DFT results

According to r²SCAN, RuMoSi4 in Cmme (on the lattice of NbMoSi4) has a N(E) within ~0.4 eV of EF of 0.186 states/eV per atom. According to PBE+D3(BJ), MoZrS4 in P-6m2, No. 187 has an E_f of -1.15 eV/atom. At the PBEsol level, tungsten triselenide in Pm-3m, No. 221 shows a mean atomic volume of 29.2 Å^3/atom. According to PBE+rVV10L, lead zirconate in Pm-3m, No. 221 (on the lattice of PbTiO3) (remark: without LO-TO splitting) has a maximum zone-center phonon frequency (no LO-TO splitting) of 777 cm-1. At the PBE level, AlRhCo2 in Immm, No. 71 shows a N(E) within ~0.2 eV of EF of 0.962 states/eV per atom, a Fermi-surface average of vF of 2.558 10⁵ m/s, a degree of spin polarisation around EF of -63.59 % and a largest local magnetic moment (spin contribution) of 1.648 μB. According to PW91, ScBN2 in P4/mmm, No. 123 has a Fermi-surface average of vF of 4.646 10⁵ m/s. At the PBEsol level, titanium dioxide in P3121, No. 152 (on the lattice of SnO2) shows a lowest zone-center optical phonon frequency (negative if imaginary) of 96.00 cm-1, a mean high-frequency relative permittivity of 3.982, a directionally averaged long-wavelength refractive index of 1.996 and a Δn (ne − no) of 0.141. In experiments on unstrained TiO2 (phase not stated), the refractive index is 2.9 (at 488 nm, 298 K). In experiments on unstrained TiO2 (rutile, P42/mnm), the electronic permittivity is 7.3 (square of refractive index) and the size of the birefringence is 0.287 (visible). According to CHGNet 0.3.0 (machine-learned potential), Li2ZnCdP2 in P-4m2 (-2% uniaxial strain along [100]) has a lowest zone-center optical phonon frequency (negative if imaginary) of 52.89 cm-1. According to PBE, PdPtCo2 in Cmmm, No. 65 (-1% uniaxial strain along [001]) has a lattice parameter a of 5.366 angstrom, a unit-cell edge length b of 7.488 angstrom, a length of lattice vector c of 2.653 angstrom, a crystallographic density Dx of 13.07 g/cm^3, a mean nearest-neighbour distance of 2.653 angstrom and a minimum first-shell distance around Pt of 2.653 angstrom. According to HSE03, WSnO5 in Amm2, No. 38 (-1% biaxial strain in the (010) plane) has a computed Eg (direct) of 1.518 eV. According to r2SCAN+rVV10, SnCo3Nb3GeSi2 in Pm, No. 6 has a N(E) within ~0.2 eV of EF of 0.779 states/eV per atom. According to PBE, NbRuN2 in P3m1, No. 156 (at 3 GPa) has a lattice parameter a of 3.267 angstrom, a length of lattice vector c of 5.380 angstrom, a crystallographic density Dx of 7.413 g/cm^3, a mean nearest-neighbour distance of 1.981 angstrom, a minimum first-shell distance around N of 1.906 angstrom and a longest N–neighbour distance in the first coordination sphere of 2.145 angstrom. According to MACE-MPA-0 (machine-learned potential), AlInAsSb in P-4m2, No. 115 has a lowest zone-center optical phonon frequency (negative if imaginary) of 47.12 cm-1. According to optB88-vdW, Nb2ZnCdS7 in C2, No. 5 (-0.75% biaxial strain in the (001) plane) (remark: doubtful) has an electron effective mass of 1.33 mₑ. According to revPBE, Na2TaNbO6 in P4/mmm (remark: doubtful: it includes the strain energy of another functional's geometry) has an E_f of -2.43 eV/atom. At the PBEsol level, Zr2Nb3C2N3 in R3m (+2% biaxial strain in the (11-20) plane, other dimensions held) shows a N(E) within ~0.2 eV of EF of 0.353 states/eV per atom, a strain energy Es of 18.28 meV per atom and a mean biaxial stress (tension positive) of 12.70 GPa. According to PET-MAD-S 1.6+D3(BJ) (machine-learned potential), Ga4TeSe3 in P3m1, No. 156 (-2% biaxial strain in the (0001) plane) has a mean atomic volume of 25.0 Å^3/atom. According to LDA, a sheet of ZrSe2 has an IP of 5.65 eV. At the r²SCAN level, TiSnSe in P3m1 (on the lattice of TiSnS) shows a N(E) within ~0.2 eV of EF of 0.477 states/eV per atom and a Fermi-surface average of vF of 4.725 10⁵ m/s. According to TPSS, ZrO2 in Pca21 (-0.5% biaxial strain in the (001) plane) has a computed bandgap energy of 4.04 eV. Experimentally, ZrO2 (phase not stated) has a band gap of 5.8 eV (gate oxide). According to PBE, In2Sc2YN5 in R3m, No. 160 (+0.75% uniaxial strain along [11-20]) has a mh* (harmonic average over directions) of 0.416 mₑ. According to rev-vdW-DF2, Lu2MnGeTe5 in P3m1 has a largest local magnetic moment (spin contribution) of 4.186 μB. According to Stillinger-Weber (force field), 24R-zinc sulfide (+3% biaxial strain in the (11-20) plane, other dimensions held) has a strain energy Es of 16.70 meV per atom and a mean biaxial stress (tension positive) of 4.360 GPa. At the SevenNet-l3i5+D3(BJ) (machine-learned potential) level, water in P42nm, No. 102 shows a mean atomic volume of 6.2 Å^3/atom. As measured, H2O (R-3) has a volume of 8.32 Å³/atom (diffraction). According to PBE, a sheet of MoS2 has an IP of 5.92 eV. At the LDA level, chromium nitride in Fm-3m, No. 225 (on the lattice of NbN) shows a magnetic moment of 1.33 μB/atom. At the PBE+D3(BJ) level, Sn2Au2CuAg in Immm, No. 71 shows a computed bandgap energy of 0.00 eV. According to PBEsol, FeTi4S8 in F-43m, No. 216 has a mean atomic volume of 18.1 Å^3/atom. When FeTi4S8 (C2/m) is measured, the volume is 17.82 Å³/atom (diffraction). According to PBEsol, Al10MoW in P312, No. 149 (+6.75% shear strain between [11-20] and [1-100]) has a N(E) within ~0.4 eV of EF of 0.207 states/eV per atom and a shearing stress of 6.190 GPa. At the PET-OMat-S (machine-learned potential) level, Hg2SSe in R-3m shows a bulk modulus K of 59 GPa. At the PBEsol level, HfWN2 in P-6m2 shows a Debye temperature derived from elastic moduli of 497.4 K. According to PBEsol, Ga2Al2P3As in Pm (+3.6% uniaxial strain along [100], other dimensions held) has a mean nearest-neighbour distance of 2.393 angstrom, a minimum first-shell distance around Ga of 2.373 angstrom and a longest Ga–neighbour distance in the first coordination sphere of 2.484 angstrom.